Relaxed structures from a DFT study of Re on Y's site in Y3Al5O12 (Ia-3d)

They can include metastable forms and reference structures, such as a clean host or a free molecule. Learned potentials proposed many of the starting structures, and made any amorphous part.

A periodic cell (Al20O48ReY11, charge +4), relaxed in r2SCAN with forces of up to 0.26 eV/Å left:
80
Lattice="6.0052 6.0052 -6.0052 6.0052 6.0052 6.0052 6.0052 -6.0052 -6.0052" pbc="T T T"
O 11.881 0.41 -10.132
Al 10.516 0.002 -9.013
Al 9.027 2.998 -8.989
O 13.129 2.081 -8.676
O 9.421 1.212 -8.394
Al 11.973 2.932 -7.502
O 8.423 3.4 -7.185
O 7.764 -0.369 -6.602
O 12.6 4.179 -6.408
O 6.606 -4.244 -6.337
O 11.426 1.744 -6.341
Al 8.986 -1.499 -5.996
Al 11.964 -0.004 -5.954
Y 8.965 1.493 -6.002
Y 14.978 4.513 -6.015
Al 11.994 5.983 -6.002
Al 9.049 4.493 -5.937
O 6.592 1.826 -5.603
O 10.217 -0.373 -5.418
O 13.773 6.374 -5.415
O 7.898 5.668 -5.081
O 8.411 -2.676 -4.771
O 14.429 2.6 -4.834
O 9.596 3.332 -4.75
Y 6.02 -2.917 -4.544
Y 12.052 2.995 -4.498
Al 5.966 3.077 -4.512
O 6.355 -0.613 -4.233
O 12.431 0.573 -4.249
O 11.603 5.389 -4.216
O 8.593 1.242 -3.578
O 15.427 4.794 -3.625
O 4.833 2.408 -3.355
O 9.141 7.125 -3.414
O 13.253 8.414 -3.376
O 7.105 3.961 -3.331
Al 9.036 -2.958 -3.005
Y 4.497 0.001 -3.001
Al 7.476 0 -3.006
Y 10.513 -0.005 -3.002
Al 9.058 2.949 -3.002
Re 7.511 5.998 -3.004
Al 10.504 6.003 -3.007
Y 13.517 6.006 -3.003
O 4.833 -2.41 -2.657
O 10.804 2.413 -2.631
O 13.255 3.598 -2.636
O 9.147 4.874 -2.607
O 8.592 -1.241 -2.43
O 2.651 1.232 -2.392
O 5.87 5.61 -1.877
O 6.358 0.61 -1.774
O 11.599 6.62 -1.794
Y 6.011 2.904 -1.47
Al 12.035 2.99 -1.504
Y 12.051 9.014 -1.51
O 9.597 8.672 -1.26
O 8.411 2.676 -1.243
O 3.655 3.418 -1.221
O 7.911 6.333 -0.964
O 4.181 -0.355 -0.597
O 10.225 0.373 -0.588
O 11.361 4.221 -0.417
Al 11.983 -0.001 -0.053
Y 2.992 1.528 -0.096
Al 9.051 7.512 -0.076
Al 8.991 1.498 -0.017
Al 11.992 6.024 -0.007
Y 9.002 4.469 0.093
O 6.602 4.242 0.321
O 11.425 10.267 0.333
O 5.357 1.783 0.412
O 10.182 6.353 0.593
O 9.66 2.586 1.215
Al 6.025 3.016 1.5
O 8.658 4.772 2.384
O 4.79 3.585 2.627
Al 7.542 6.004 2.998
Al 9.028 9.012 2.979
O 6.426 5.427 4.238

A periodic cell (Al20O48ReY11, charge +2, atomic moments summing to 1.9 μB), relaxed in r2SCAN:
80
Lattice="6.0052 6.0052 -6.0052 6.0052 6.0052 6.0052 6.0052 -6.0052 -6.0052" pbc="T T T"
O 11.799 0.584 -10.123
Al 10.529 -0.001 -9.011
Al 9.029 2.997 -8.995
O 13.238 2.186 -8.64
O 9.406 1.206 -8.394
Al 12.017 2.936 -7.51
O 8.415 3.394 -7.195
O 7.775 -0.362 -6.606
O 6.613 -4.229 -6.365
O 11.41 1.751 -6.37
O 12.606 4.188 -6.4
Al 8.993 -1.498 -6.005
Y 8.998 1.504 -6.002
Y 15.002 4.499 -6.014
Al 11.993 5.988 -6.004
Al 9.004 4.504 -5.943
O 6.601 1.816 -5.616
O 10.232 -0.377 -5.433
O 13.78 6.366 -5.411
O 7.782 5.635 -5.193
O 8.403 -2.647 -4.782
O 14.421 2.61 -4.822
O 9.611 3.364 -4.757
Y 6.021 -2.965 -4.523
Y 12.024 2.995 -4.511
Al 6.012 3.068 -4.506
O 6.362 -0.605 -4.233
O 12.411 0.581 -4.24
O 11.616 5.388 -4.213
O 8.612 1.233 -3.589
O 15.411 4.797 -3.622
O 9.221 7.116 -3.59
O 4.836 2.419 -3.366
O 7.233 3.818 -3.375
O 13.246 8.409 -3.366
Y 4.508 -0.001 -3.005
Al 7.487 -0.001 -3.006
Y 10.509 -0.001 -3.006
Al 3.024 3.006 -3.022
Al 9.014 3 -3.003
Re 7.507 6.005 -3.006
Al 10.493 6.004 -3.006
Y 13.514 6.005 -3.006
O 4.836 -2.421 -2.645
O 10.789 2.427 -2.63
O 13.246 3.6 -2.645
O 8.612 -1.235 -2.422
O 2.651 1.225 -2.402
O 9.22 4.893 -2.421
O 5.795 5.42 -1.894
O 6.362 0.603 -1.779
O 11.615 6.621 -1.798
Y 6.021 2.963 -1.486
Al 12.028 2.999 -1.51
Y 12.024 9.013 -1.5
O 9.611 8.645 -1.254
O 8.402 2.645 -1.23
O 3.632 3.399 -1.221
O 7.782 6.374 -0.819
O 4.174 -0.36 -0.586
O 10.232 0.376 -0.579
O 11.384 4.219 -0.4
Al 9.004 7.504 -0.068
Al 12.007 0.002 -0.004
Y 2.989 1.52 -0.042
Al 8.993 1.496 -0.006
Y 8.994 4.484 0.036
Al 6.002 6.001 -0.002
Al 11.993 6.021 -0.007
O 5.379 1.784 0.394
O 6.614 4.227 0.354
O 11.41 10.258 0.358
O 10.18 6.364 0.58
O 9.637 2.605 1.214
Al 6.024 3.004 1.503
O 8.656 4.778 2.396
O 4.784 3.577 2.624
Al 3.009 3.003 2.997
Al 7.529 6.004 3
O 6.405 5.422 4.234

A periodic cell (Al20O48ReY11), relaxed in r2SCAN with forces of up to 0.14 eV/Å left:
80
Lattice="6.0052 6.0052 -6.0052 6.0052 6.0052 6.0052 6.0052 -6.0052 -6.0052" pbc="T T T"
Al 12.012 0.013 -11.988
O 11.694 0.673 -10.171
Al 10.54 0.008 -9.013
O 13.269 2.32 -8.626
O 9.389 1.216 -8.402
Al 12.028 2.964 -7.516
O 8.41 3.384 -7.206
O 7.786 -0.352 -6.614
O 6.619 -4.215 -6.386
O 11.392 1.777 -6.381
O 12.608 4.204 -6.385
Al 9 -1.493 -6.016
Al 12.011 0.004 -6.039
Y 9.008 1.513 -6.007
Al 8.989 4.514 -5.965
Y 15.013 4.515 -6.015
O 6.602 1.815 -5.638
O 10.23 -0.368 -5.431
O 13.792 6.374 -5.409
O 7.749 5.622 -5.317
O 8.395 -2.619 -4.792
O 14.416 2.639 -4.816
O 9.626 3.38 -4.776
Y 6.029 -3.015 -4.507
Y 12.009 3.007 -4.508
Al 6.024 3.057 -4.508
O 6.365 -0.581 -4.227
O 12.386 0.604 -4.231
O 11.629 5.4 -4.217
O 9.326 7.17 -3.675
O 8.634 1.23 -3.605
O 15.393 4.806 -3.619
O 4.822 2.424 -3.375
O 7.264 3.7 -3.398
O 13.231 8.413 -3.371
Al 3.017 -2.996 -3.005
Y 4.499 0.009 -3.008
Al 7.501 0.007 -3.008
Y 10.51 0.008 -3.008
Al 3.018 3.012 -3.013
Al 9.008 3.039 -3.004
Re 7.51 6.016 -3.012
Al 10.479 6.012 -3.008
Y 13.509 6.016 -3.011
Al 9.008 8.987 -3.014
O 4.821 -2.409 -2.645
O 10.788 2.429 -2.63
O 13.232 3.615 -2.646
O 8.634 -1.216 -2.412
O 2.641 1.228 -2.418
O 9.325 4.856 -2.343
O 5.69 5.349 -1.852
O 6.365 0.596 -1.79
O 11.629 6.624 -1.8
Y 6.029 3.031 -1.513
Al 12.018 3.016 -1.506
Y 12.012 9.019 -1.51
O 8.396 2.634 -1.226
O 3.6 3.378 -1.218
O 9.624 8.648 -1.241
O 7.747 6.406 -0.696
O 4.187 -0.359 -0.593
O 10.231 0.385 -0.586
O 11.412 4.223 -0.372
Al 8.989 7.513 -0.052
Al 5.99 0.004 -0.004
Y 2.979 1.501 0.012
Al 9.001 1.509 0
Y 8.984 4.521 -0.027
Al 11.994 6.018 -0.007
O 5.405 1.799 0.359
O 6.618 4.231 0.369
O 11.393 10.25 0.363
O 10.191 6.381 0.582
O 9.607 2.645 1.205
Al 6.013 3.005 1.493
O 8.646 4.793 2.407
O 4.783 3.591 2.618
Al 7.512 6.013 2.997
O 6.38 5.417 4.221

A periodic cell (Al20O48ReY11, atomic moments summing to 2 μB), relaxed in r2SCAN with forces of up to 0.14 eV/Å left:
80
Lattice="6.0052 6.0052 -6.0052 6.0052 6.0052 6.0052 6.0052 -6.0052 -6.0052" pbc="T T T"
O 11.741 0.667 -10.141
Al 10.547 0.008 -9.013
O 13.234 2.623 -8.618
O 9.393 1.215 -8.408
Al 11.988 3.058 -7.496
O 8.396 3.387 -7.201
O 7.787 -0.37 -6.628
O 6.635 -4.218 -6.36
O 11.414 1.794 -6.4
O 12.583 4.25 -6.339
Al 9.018 -1.492 -6.036
Y 9 1.498 -6.02
Al 8.998 4.498 -5.956
Y 15.008 4.521 -6.003
Al 6.019 6.008 -5.957
O 6.578 1.771 -5.684
O 10.255 -0.365 -5.479
O 13.793 6.391 -5.395
O 7.779 5.594 -5.24
O 8.43 -2.599 -4.795
O 14.4 2.634 -4.822
O 9.641 3.35 -4.788
Y 6.034 -2.993 -4.479
Al 5.982 2.963 -4.527
Y 12.011 3.006 -4.503
O 12.402 0.596 -4.253
O 6.359 -0.581 -4.227
O 11.616 5.421 -4.21
O 8.68 1.172 -3.644
O 15.398 4.806 -3.615
O 9.279 7.198 -3.578
O 4.759 2.384 -3.394
O 7.229 3.399 -3.406
O 13.228 8.419 -3.373
Al 3.004 -2.986 -3.004
Al 8.987 -2.953 -2.991
Y 4.481 0.009 -3.01
Al 7.505 0.009 -3.01
Y 10.525 0.008 -3.008
Al 8.987 2.97 -3.027
Re 7.558 6.013 -3.008
Al 10.472 6.013 -3.008
Y 13.51 6.013 -3.007
O 4.76 -2.368 -2.624
O 10.796 2.407 -2.627
O 13.228 3.608 -2.644
O 8.68 -1.155 -2.374
O 2.62 1.225 -2.397
O 9.279 4.828 -2.439
O 5.736 5.354 -1.88
O 6.36 0.597 -1.791
O 11.616 6.606 -1.807
Y 6.032 3.009 -1.543
Al 12.022 2.998 -1.496
Y 12.01 9.021 -1.511
O 8.428 2.617 -1.222
O 3.612 3.37 -1.229
O 9.64 8.677 -1.231
O 7.779 6.434 -0.776
O 4.172 -0.349 -0.579
O 10.254 0.382 -0.538
O 11.397 4.22 -0.387
Al 6.02 6.018 -0.06
Al 8.999 7.529 -0.062
Al 5.986 0.02 0.01
Y 2.973 1.513 0.027
Al 9.018 1.51 0.018
Y 8.98 4.51 -0.039
Al 11.991 6.002 -0.022
O 6.635 4.233 0.342
O 5.392 1.802 0.375
O 11.414 10.233 0.384
O 10.177 6.37 0.567
O 9.617 2.652 1.217
Al 6.017 3.023 1.485
O 8.625 4.796 2.386
O 4.791 3.615 2.615
Al 7.511 6.013 2.997
Al 9.009 9.007 2.992
O 6.397 5.425 4.241

A periodic cell (Al20O48ReY11, charge -2, atomic moments summing to 1.9 μB), relaxed in r2SCAN with forces of up to 0.35 eV/Å left:
80
Lattice="6.0052 6.0052 -6.0052 6.0052 6.0052 6.0052 6.0052 -6.0052 -6.0052" pbc="T T T"
O 11.522 0.543 -10.304
Al 10.551 -0.048 -8.963
O 13.31 2.47 -8.545
O 9.401 1.211 -8.422
Al 12.014 3.012 -7.49
O 8.422 3.353 -7.232
O 7.822 -0.347 -6.621
O 6.546 -4.258 -6.483
O 11.399 1.799 -6.377
O 12.597 4.231 -6.354
Al 9.047 -1.473 -6.016
Al 6.02 -0.006 -6.002
Y 9.019 1.502 -6.001
Al 9.004 4.489 -6.013
Y 15.008 4.507 -5.985
O 6.613 1.786 -5.658
O 7.708 5.544 -5.47
O 10.234 -0.34 -5.368
O 13.793 6.373 -5.384
O 14.406 2.658 -4.787
O 9.619 3.376 -4.799
O 8.466 -2.522 -4.747
Y 6.069 -3.027 -4.532
Al 5.998 2.988 -4.508
Y 11.999 3 -4.502
O 6.39 -0.573 -4.212
O 12.359 0.623 -4.197
O 11.617 5.421 -4.212
Re 7.508 6.718 -3.714
O 8.66 1.196 -3.625
O 15.37 4.785 -3.592
O 9.496 7.302 -3.545
O 4.762 2.399 -3.381
O 7.222 3.438 -3.38
O 13.23 8.388 -3.369
Al 3.029 -3.009 -3.024
Al 9.071 -2.925 -2.979
Y 4.5 0.009 -3.011
Al 7.513 0.017 -2.994
Y 10.51 0.025 -3.026
Al 8.98 3.032 -2.997
Al 14.998 3.001 -2.994
Al 10.468 5.962 -2.952
Y 13.511 6.008 -3.003
O 10.785 2.367 -2.659
O 13.196 3.621 -2.652
O 4.816 -2.409 -2.638
O 8.65 -1.187 -2.359
O 2.616 1.213 -2.425
O 9.504 4.681 -2.31
O 6.362 0.579 -1.782
O 11.653 6.598 -1.78
O 5.509 5.315 -1.677
Al 11.97 3.016 -1.525
Y 6.021 3.083 -1.53
Y 12.017 8.99 -1.502
O 8.381 2.603 -1.207
O 3.551 3.363 -1.217
O 9.647 8.661 -1.183
O 4.192 -0.364 -0.593
O 10.185 0.357 -0.634
O 11.46 4.224 -0.358
O 7.792 6.386 -0.434
Al 11.947 -0.022 -0.077
Y 8.994 4.537 -0.077
Al 5.979 0.023 0.009
Y 2.939 1.526 0.028
Al 8.999 1.504 0.01
Al 6.034 6.002 -0.027
Al 9.016 7.514 0.017
O 11.371 10.192 0.349
O 5.414 1.804 0.354
O 6.633 4.211 0.402
O 10.252 6.389 0.606
O 9.597 2.65 1.201
Al 6.014 2.994 1.499
O 8.649 4.786 2.424
O 4.828 3.638 2.646
Al 7.5 5.999 2.988
O 6.363 5.363 4.191

A periodic cell (Al20O48ReY11, charge -4), relaxed in r2SCAN with forces of up to 0.34 eV/Å left:
80
Lattice="6.0052 6.0052 -6.0052 6.0052 6.0052 6.0052 6.0052 -6.0052 -6.0052" pbc="T T T"
O 11.742 0.559 -10.222
Al 10.597 -0.021 -8.992
Al 8.994 2.998 -8.99
O 13.294 2.735 -8.549
O 9.397 1.2 -8.426
Al 11.998 3.055 -7.482
O 8.424 3.377 -7.157
O 7.778 -0.389 -6.638
O 6.592 -4.177 -6.389
O 11.422 1.79 -6.407
O 12.611 4.22 -6.309
Al 9.028 -1.491 -6.037
Y 9 1.493 -6.05
Y 15.011 4.506 -5.996
Al 9.036 4.52 -5.799
O 6.56 1.758 -5.702
O 7.657 5.608 -5.712
O 10.205 -0.328 -5.427
O 13.806 6.346 -5.383
O 8.45 -2.526 -4.751
O 14.418 2.655 -4.801
O 9.706 3.208 -4.791
Al 5.954 2.941 -4.542
Y 12 2.997 -4.493
Y 6.166 -3.125 -4.437
O 6.37 -0.601 -4.244
O 12.356 0.655 -4.205
O 11.636 5.41 -4.223
Re 7.931 5.747 -3.663
O 10.348 7.872 -3.738
O 8.63 1.175 -3.637
O 15.396 4.796 -3.589
O 4.752 2.382 -3.383
O 7.206 3.345 -3.42
O 13.183 8.374 -3.346
Al 10.325 6.172 -3.156
Y 4.488 -0.027 -2.969
Al 7.514 -0.047 -3.029
Y 10.506 0.084 -2.992
Al 2.998 2.984 -2.975
Al 8.981 2.967 -3.02
Y 13.449 6.003 -2.997
O 4.771 -2.416 -2.637
O 10.781 2.427 -2.591
O 13.211 3.606 -2.631
O 2.624 1.205 -2.454
O 9.314 4.735 -2.437
O 8.699 -1.142 -2.323
O 6.38 0.496 -1.823
O 11.567 6.504 -1.791
O 5.558 5.322 -1.71
Al 11.99 3.044 -1.476
Y 6.008 3.078 -1.521
Y 11.989 9.047 -1.543
O 8.393 2.606 -1.208
O 3.577 3.348 -1.206
O 9.646 8.645 -1.201
O 4.234 -0.435 -0.606
O 10.205 0.407 -0.549
O 7.77 6.35 -0.438
O 11.365 4.199 -0.322
Al 6.003 -0.014 -0.017
Al 11.957 0.043 -0.042
Al 8.969 1.513 0.039
Y 8.948 4.51 -0.013
Al 6.005 5.978 -0.018
Al 11.958 5.974 -0.028
Al 8.994 7.499 -0.013
Y 3.037 1.422 0.23
O 5.546 1.768 0.18
O 6.546 4.167 0.437
O 11.36 10.203 0.362
O 10.203 6.371 0.623
O 9.566 2.629 1.242
Al 5.797 2.896 1.562
O 8.602 4.772 2.427
O 4.929 4.007 2.704
Al 3.06 3.051 3.016
Al 7.478 6.01 3.002
O 6.339 5.482 4.222

A periodic cell (Al20O48ReY11, charge -3, atomic moments summing to 1 μB), relaxed in r2SCAN with forces of up to 0.18 eV/Å left:
80
Lattice="6.0052 6.0052 -6.0052 6.0052 6.0052 6.0052 6.0052 -6.0052 -6.0052" pbc="T T T"
O 11.46 0.502 -10.407
Al 8.997 -3.007 -8.991
Al 10.589 -0.025 -8.988
O 13.371 2.546 -8.514
O 9.412 1.214 -8.426
Al 12.03 3.012 -7.5
O 8.425 3.349 -7.237
O 7.824 -0.343 -6.632
O 6.543 -4.252 -6.524
O 11.408 1.805 -6.379
O 12.591 4.238 -6.347
Al 9.057 -1.467 -6.032
Al 6.019 -0.013 -5.997
Y 9.024 1.509 -6.01
Al 8.985 4.501 -6.013
Y 15.022 4.514 -5.981
O 6.62 1.788 -5.662
O 7.653 5.52 -5.526
O 10.239 -0.327 -5.38
O 13.8 6.371 -5.384
O 8.475 -2.484 -4.752
O 14.402 2.665 -4.789
O 9.609 3.382 -4.805
Y 6.094 -3.103 -4.492
Al 5.995 2.992 -4.516
Y 11.997 3.012 -4.509
O 6.389 -0.55 -4.208
O 12.362 0.632 -4.204
O 11.61 5.429 -4.212
Re 7.485 6.739 -3.713
O 8.658 1.203 -3.633
O 15.375 4.786 -3.579
O 9.535 7.383 -3.506
O 4.766 2.397 -3.384
O 7.216 3.438 -3.383
O 13.227 8.388 -3.366
Al 3.034 -3.01 -3.025
Al 9.073 -2.908 -2.979
Y 4.5 -0.001 -2.998
Al 7.516 0.021 -2.994
Y 10.509 0.034 -3.035
Al 8.977 3.043 -3.003
Al 10.439 5.988 -2.967
Y 13.515 6.012 -3.006
O 10.782 2.382 -2.675
O 13.196 3.635 -2.658
O 4.813 -2.407 -2.629
O 8.667 -1.163 -2.354
O 2.617 1.211 -2.448
O 9.51 4.685 -2.304
O 6.364 0.584 -1.777
O 11.654 6.589 -1.78
O 5.501 5.302 -1.675
Al 11.964 3.035 -1.534
Y 6.012 3.085 -1.526
Y 12.006 8.984 -1.507
O 8.383 2.604 -1.213
O 3.553 3.349 -1.212
O 9.671 8.679 -1.162
O 10.18 0.367 -0.677
O 4.191 -0.366 -0.588
O 7.797 6.39 -0.435
O 11.456 4.222 -0.349
Al 11.95 -0.021 -0.098
Y 9.004 4.536 -0.081
Al 5.974 0.025 0.013
Al 9.002 1.503 0.002
Al 6.038 6.007 -0.037
Al 9.02 7.522 0.014
Y 2.906 1.493 0.107
O 11.351 10.17 0.328
O 5.432 1.808 0.358
O 6.635 4.218 0.402
O 10.25 6.391 0.609
O 9.579 2.65 1.197
Al 6.016 3.003 1.502
O 8.647 4.783 2.42
O 4.836 3.671 2.639
Al 7.499 6 2.983
O 6.35 5.358 4.167

A periodic cell (Al20O48ReY11, charge -1, atomic moments summing to 2.9 μB), relaxed in r2SCAN with forces of up to 0.18 eV/Å left:
80
Lattice="6.0052 6.0052 -6.0052 6.0052 6.0052 6.0052 6.0052 -6.0052 -6.0052" pbc="T T T"
O 11.575 0.574 -10.246
Al 10.526 -0.038 -8.949
O 13.273 2.399 -8.578
O 9.391 1.221 -8.415
Al 11.998 3.003 -7.494
O 8.421 3.372 -7.225
O 7.812 -0.355 -6.619
O 6.563 -4.241 -6.441
O 11.391 1.798 -6.373
O 12.598 4.223 -6.372
Al 9.038 -1.473 -6.012
Al 6.017 0.002 -6.008
Y 9.012 1.502 -6.002
Al 9.018 4.493 -6.003
Y 15 4.508 -5.99
O 6.607 1.787 -5.659
O 10.232 -0.35 -5.372
O 7.744 5.578 -5.398
O 13.792 6.378 -5.394
O 8.448 -2.566 -4.765
O 14.411 2.66 -4.787
O 9.628 3.373 -4.798
Y 6.062 -2.992 -4.538
Al 5.996 2.989 -4.51
Y 12.006 3 -4.502
O 6.39 -0.59 -4.219
O 12.356 0.621 -4.192
O 11.629 5.413 -4.221
O 8.661 1.191 -3.621
O 15.373 4.795 -3.598
Re 7.51 6.59 -3.583
O 9.446 7.244 -3.578
O 4.763 2.403 -3.381
O 7.226 3.453 -3.392
O 13.231 8.398 -3.374
Al 3.025 -3.001 -3.025
Al 9.061 -2.944 -2.984
Y 4.498 0.02 -3.015
Al 7.511 0.012 -2.997
Y 10.51 0.019 -3.022
Al 8.981 3.026 -3.002
Al 15.001 3.007 -3.002
Al 10.493 5.947 -2.962
Y 13.513 6.017 -3.012
O 4.821 -2.404 -2.653
O 10.785 2.371 -2.649
O 13.205 3.619 -2.646
O 8.637 -1.21 -2.375
O 2.614 1.221 -2.409
O 9.46 4.71 -2.346
O 6.362 0.587 -1.789
O 11.65 6.603 -1.79
O 5.554 5.353 -1.707
Al 11.98 3.012 -1.527
Y 6.033 3.088 -1.535
Y 12.025 8.996 -1.503
O 8.387 2.609 -1.21
O 3.562 3.369 -1.216
O 9.63 8.651 -1.204
O 4.187 -0.35 -0.595
O 10.201 0.364 -0.609
O 11.45 4.221 -0.363
O 7.787 6.397 -0.448
Al 11.957 -0.016 -0.059
Y 8.978 4.543 -0.082
Al 5.983 0.024 0
Y 2.949 1.535 -0.011
Al 8.999 1.511 0.01
Al 6.032 6.007 -0.021
Al 9.017 7.514 0.017
O 5.397 1.804 0.352
O 6.627 4.216 0.395
O 11.388 10.213 0.357
O 10.252 6.385 0.604
O 9.616 2.653 1.2
Al 6.014 2.995 1.492
O 8.65 4.793 2.416
O 4.812 3.611 2.641
Al 7.503 6.002 2.992
O 6.375 5.38 4.213

A periodic cell (Al20O48ReY11, charge +1, atomic moments summing to 1 μB), relaxed in r2SCAN with forces of up to 0.19 eV/Å left:
80
Lattice="6.0052 6.0052 -6.0052 6.0052 6.0052 6.0052 6.0052 -6.0052 -6.0052" pbc="T T T"
O 11.757 0.598 -10.144
Al 10.531 -0.001 -9.011
Al 9.024 2.999 -9.004
O 13.24 2.249 -8.627
O 9.397 1.207 -8.401
Al 12.018 2.952 -7.507
O 8.413 3.381 -7.201
O 7.783 -0.365 -6.607
O 6.618 -4.228 -6.373
O 11.405 1.761 -6.369
O 12.608 4.195 -6.388
Al 9 -1.501 -6.007
Y 9.006 1.496 -6.006
Al 9.003 4.501 -5.958
Y 15.013 4.507 -6.011
Al 6.013 6.004 -5.996
Al 11.997 5.997 -6.005
O 6.603 1.809 -5.627
O 10.236 -0.378 -5.43
O 13.788 6.369 -5.41
O 7.779 5.619 -5.254
O 8.399 -2.639 -4.784
O 14.418 2.622 -4.815
O 9.616 3.362 -4.768
Y 6.027 -3.006 -4.517
Y 12.015 2.999 -4.501
Al 6.013 3.052 -4.509
O 6.36 -0.602 -4.228
O 12.405 0.589 -4.234
O 11.624 5.394 -4.214
O 8.619 1.228 -3.596
O 15.402 4.797 -3.616
O 9.265 7.139 -3.605
O 4.826 2.417 -3.365
O 7.236 3.755 -3.39
O 13.238 8.408 -3.37
Y 4.502 0 -3.006
Al 7.489 0 -3.006
Y 10.511 -0.001 -3.005
Al 3.019 3.004 -3.012
Al 9.004 3.014 -3.005
Re 7.511 6.005 -3.006
Al 10.49 6.004 -3.005
Y 13.512 6.004 -3.005
Al 9.004 8.995 -3.006
O 4.827 -2.419 -2.647
O 10.785 2.424 -2.628
O 13.238 3.601 -2.64
O 8.617 -1.23 -2.416
O 2.65 1.222 -2.403
O 9.265 4.87 -2.406
O 5.752 5.406 -1.872
O 6.36 0.6 -1.784
O 11.624 6.616 -1.798
Y 6.027 3.005 -1.498
Al 12.021 3.001 -1.504
Y 12.014 9.01 -1.507
O 8.398 2.637 -1.227
O 3.622 3.383 -1.215
O 9.615 8.646 -1.244
O 7.779 6.39 -0.757
O 4.184 -0.362 -0.589
O 10.236 0.376 -0.58
O 11.393 4.215 -0.384
Al 9.003 7.508 -0.053
Y 2.983 1.505 -0.001
Al 9.001 1.499 -0.004
Y 8.99 4.499 -0.005
Al 6.013 6.004 -0.015
Al 11.997 6.011 -0.006
O 5.389 1.789 0.377
O 6.618 4.226 0.361
O 11.405 10.248 0.358
O 10.19 6.365 0.582
O 9.627 2.621 1.21
Al 6.016 3.003 1.499
O 8.655 4.781 2.397
O 4.78 3.579 2.623
Al 7.527 6.004 3
O 6.399 5.415 4.228

A periodic cell (Al20O48ReY11, charge +1, atomic moments summing to 2.9 μB), relaxed in r2SCAN with forces of up to 0.12 eV/Å left:
80
Lattice="6.0052 6.0052 -6.0052 6.0052 6.0052 6.0052 6.0052 -6.0052 -6.0052" pbc="T T T"
O 11.814 0.659 -10.092
Al 10.555 -0.001 -9.011
Al 9.014 3.01 -8.991
O 13.235 2.6 -8.625
O 9.407 1.202 -8.399
Al 11.988 3.051 -7.495
O 8.397 3.391 -7.185
O 7.781 -0.379 -6.628
O 11.428 1.775 -6.407
O 6.635 -4.229 -6.346
O 12.583 4.243 -6.339
Al 9.016 -1.499 -6.04
Y 9.003 1.493 -6.017
Y 15.008 4.511 -5.999
Al 6.018 6 -5.962
Al 11.987 6.011 -5.986
Al 8.999 4.493 -5.932
O 6.578 1.76 -5.678
O 10.26 -0.376 -5.493
O 13.786 6.382 -5.388
O 7.781 5.591 -5.158
O 8.44 -2.614 -4.798
O 14.402 2.612 -4.831
O 9.638 3.341 -4.772
Y 6.032 -2.959 -4.482
Al 5.983 2.953 -4.522
Y 12.012 2.991 -4.508
O 12.412 0.577 -4.261
O 6.359 -0.591 -4.23
O 11.603 5.403 -4.203
O 8.672 1.161 -3.641
O 15.413 4.801 -3.617
O 9.213 7.16 -3.555
O 4.763 2.367 -3.391
O 7.229 3.404 -3.391
O 13.235 8.415 -3.366
Al 8.985 -2.936 -2.989
Y 4.487 -0.001 -3.005
Al 7.499 -0.001 -3.006
Y 10.527 0 -3.006
Al 8.985 2.935 -3.022
Re 7.561 6.005 -3.005
Al 10.472 6.005 -3.006
Y 13.511 6.004 -3.006
O 4.763 -2.369 -2.621
O 10.794 2.399 -2.623
O 13.235 3.594 -2.645
O 9.213 4.849 -2.456
O 8.673 -1.162 -2.371
O 2.621 1.22 -2.391
O 5.809 5.344 -1.924
O 6.358 0.59 -1.782
O 11.603 6.605 -1.808
Y 6.032 2.957 -1.528
Al 12.028 2.983 -1.497
Y 12.012 9.018 -1.505
O 8.439 2.612 -1.213
O 3.628 3.374 -1.24
O 9.638 8.669 -1.239
O 7.781 6.418 -0.853
O 4.159 -0.351 -0.57
O 10.26 0.375 -0.518
O 11.384 4.214 -0.402
Al 8.999 7.516 -0.079
Y 2.983 1.525 -0.021
Al 9.016 1.497 0.029
Y 8.988 4.479 0.015
Al 6.018 6.009 -0.049
Al 11.987 5.998 -0.026
O 6.635 4.228 0.335
O 5.379 1.789 0.397
O 11.429 10.233 0.395
O 10.164 6.354 0.564
O 9.634 2.629 1.234
Al 6.023 3.021 1.49
O 8.627 4.784 2.385
O 4.789 3.605 2.617
Al 7.513 6.004 2.999
Al 9.014 8.999 2.979
O 6.407 5.426 4.255
